First-principles data

r2SCAN gives GePb4C [Cm] (remark: without LO-TO splitting) a highest zone-center phonon of 619 cm-1.
PBEsol predicts that orthorhombic TaWNi [Ima2] has a volume of 15 Å³/atom.
r2SCAN predicts that tetragonal Mg$_4$ScAg [P4/mmm] (remark: without LO-TO splitting) has a highest zone-center phonon of 254 cm-1.
r2SCAN predicts that tetragonal Ta$_4$WMo [P4/mmm] has a density of states within about 0.2 eV of the Fermi level of 0.930 states/eV per atom.
r2SCAN predicts that monoclinic Pd$_2$InF$_8$ [C2/m] (ε = +1% along [010], all other strain components zero) has a computed band gap of 0.0 eV.
r2SCAN gives orthorhombic ScAgAlSn [Pmmm] a density of 6.386 g/cm³, a mean distance to the nearest neighbour of 2.972 Å, a lattice constant a of 4.200 Å, a lattice constant b of 4.207 Å, a lattice constant c of 4.393 Å and a mean distance from the Al site to its 12 nearest neighbours of 3.017 Å.
PBEsol predicts that tetragonal AgMg$_2$GaTe$_4$ [I$\bar{4}$2m] has a volume of 32 Å³/atom.
LDA gives rhombohedral KTlO$_2$ [R3m] a computed band gap of 0.9 eV.
HSE06 predicts that C15b CaMgNi$_4$ (remark: doubtful: a missing or small moment may come from starting with too little spin, or none) has a formation energy of -0.1 eV/atom.
TM gives hexagonal InGaSb [P6$_3$/mmc] a formation energy of 0.0 eV/atom.
MS-PBEl gives orthorhombic CaNiAu [Imma] (remark: doubtful: it includes the strain energy of another functional's geometry) a formation energy of -0.4 eV/atom.
r2SCAN predicts that CrB-type nickel monoboride (uniaxial strain ∥ [010]: -1.5%) has a lattice constant a of 2.941 Å, a lattice constant b of 7.198 Å, a lattice constant c of 2.970 Å, a density of 7.344 g/cm³, a mean distance to the nearest neighbour of 1.916 Å and a shortest distance from B to its first shell of neighbours of 1.778 Å. Experiment gives NiB (Cmcm) a = 2.925, b = 7.396, c = 2.966 Å (diffraction, on the paper's own axes). Experiment gives unstrained NiB (CrB type, Cmcm) a density of 7.13 g/cm³.
PBEsol on HSE06 bands+SOC predicts that CuAu-ordered GaAlN$_2$ (at 7.5 GPa) has an electron mobility at 300 K (mean over directions) of 761.8 cm²/(V s), an electron mobility at 300 K (in the basal plane) of 843.4 cm²/(V s), an electron mobility at 300 K (along c) of 598.6 cm²/(V s), a hole mobility at 300 K (mean over directions) of 71.89 cm²/(V s), a hole mobility at 300 K (in the basal plane) of 75.81 cm²/(V s) and a hole mobility at 300 K (along c) of 64.03 cm²/(V s). In the lab, Al0.5Ga0.5N (alloy, P63mc) shows an electron mobility of 74 cm²/(V s) (film, 4.4e+18 carriers per cm³, n-type, Si-In co-doped). In the lab, Al0.5Ga0.5N (alloy, wurtzite, P63mc) shows a hole mobility of 2.7 cm²/(V s) (film, 2.2e+17 carriers per cm³, p-type, Mg-doped, on AlN/sapphire template).
PET-OMat-S (machine-learned potential) gives rhombohedral Co$_4$AsP$_3$SeS$_3$ [R3] a bulk modulus of 138 GPa.
r2SCAN predicts that pyrite-type silicon(IV) oxide has a density of 4.545 g/cm³, a mean distance to the nearest neighbour of 1.816 Å, a lattice constant a of 4.445 Å and a mean distance from the Si site to its 6 nearest neighbours of 1.816 Å. In experiments on SiO2 (amorphous, silica glass), the density is 2.21 g/cm³.
SG4 gives tetragonal ScAlGa [I4/mmm] a formation energy of -0.6 eV/atom.
PBEsol gives TiIr4Pt [F-43m] a volume of 15 Å³/atom.
optB88-vdW gives tetragonal Cs$_2$TeF$_4$Cl$_2$ [I4/mmm] a volume of 30 Å³/atom.
PBEsol gives monoclinic CuAl$_2$Se$_3$I [Cm] (at 4 GPa) (remark: doubtful) a static dielectric constant of 9.
PET-OMAD-S (machine-learned potential) predicts that rhombohedral ZnInAsS [R3m] has an elastic constant C44 of 22.43 GPa, a Poisson's ratio (Hill average) of 0.306, a longitudinal speed of sound in a polycrystal of 4.348 km/s, a transverse speed of sound in a polycrystal of 2.297 km/s and an elastic Debye temperature of 265.2 K.
revTPSS gives tetragonal Hf$_2$MoPd [P4/mmm] a computed band gap of 0.0 eV.
AM05 predicts that monoclinic NiCuAg$_3$ [Cm] (at 16 GPa) has a density of states within about 0.2 eV of the Fermi level of 0.388 states/eV per atom.
r2SCAN gives monoclinic Pb$_5$STe$_4$ [C2/m] a lowest optical phonon at the zone centre (negative if imaginary) of -25.67 cm⁻¹.
rVV10 gives Ge2Bi2Se5 [R3m] a bulk modulus of 35 GPa.
HSE06 gives tetragonal Ir$_2$PtNi [I$\bar{4}$m2] (-0.75% biaxial strain parallel to (001)) a density of states within about 0.2 eV of the Fermi level of 0.809 states/eV per atom, a mean Fermi velocity of 4.680 10⁵ m/s, an energy relative to the unstrained cell of 2.477 meV/atom and a mean in-plane stress, positive in tension of -4.170 GPa.
PBEsol predicts that hexagonal NiSn [P6$_3$/mmc] (in the unit cell of IrSn) has a magnetic moment of 0.0 μB/atom.
PBEsol gives Rb2CdZnSb2 [P-6m2] a formation energy of -0.3 eV/atom.
r2SCAN gives MgAl2O4 [Cmcm] (+1% uniaxial strain along [001]) (remark: without LO-TO splitting) a highest zone-center phonon of 792 cm-1. In experiments on unstrained MgAl2O4 (cubic spinel, Fd-3m), the highest zone-centre phonon is 768 cm⁻¹ (single crystal, confocal Raman).
GFN1-xTB (tight binding) predicts that Ga2Al2As3Sb [Cmm2] (+1% uniaxial strain along [010]) (remark: without LO-TO splitting) has a highest zone-center phonon of 333 cm-1.
HSE06+D3 gives monoclinic HfZrS$_3$Se [Pm] (uniaxial strain ∥ [001]: +2%) a computed smallest direct gap of 1.707 eV, an energy relative to the unstrained cell of 3.683 meV/atom and a uniaxial stress, positive in tension of 2.490 GPa.
LDA+U predicts that rhombohedral ZnCrF$_6$ [R$\bar{3}$] (remark: doubtful: it relaxed to a cell whose proportions differ from the given one's by over 8%) has a largest spin moment on one atom of 2.055 μB.
LDA gives tetragonal RbMg$_4$SbBi$_2$ [P4/mmm] a lowest optical phonon at the zone centre (negative if imaginary) of 43.23 cm⁻¹.